Calculated properties

monoclinic Al5Cu3 (space group C2/m) by DFT (PBEsol) => volume 14.1 Å³ per atom
cubic F6Se (space group Im-3m), at a pressure of 6 GPa by rev-vdW-DF2 => volume 13.0 Å³ per atom
monoclinic Ag2CeK2S4 (space group C2/m) by PET-OMat-S+D3(BJ) (machine-learned potential) => volume 23.7 Å³ per atom
monoclinic ordered Hf0.5Ti0.5CoB3 (space group C2/m) by MACE-MPA-0 (machine-learned potential) => volume 8.7 Å³ per atom
orthorhombic AgAuCl5Cs2F (space group Fmm2) by DFT (PBEsol) => volume 27.1 Å³ per atom
orthorhombic C2H6O2S (space group Cmcm) by SevenNet-0+D3(BJ) (machine-learned potential) => volume 8.7 Å³ per atom; vs experiment: volume 9.22 Å³/atom (4 K, diffraction)
orthorhombic ordered LaCuAl0.5Ga2.5 (space group Amm2), +2.4% uniaxial deformation along [001] by PET-OMat-S (machine-learned potential) => volume 19.6 Å³ per atom
orthorhombic Hf2InTi2 (space group Pmmm), biaxially strained by +2% in the (001) plane by DFT (PBEsol) => volume 19.9 Å³ per atom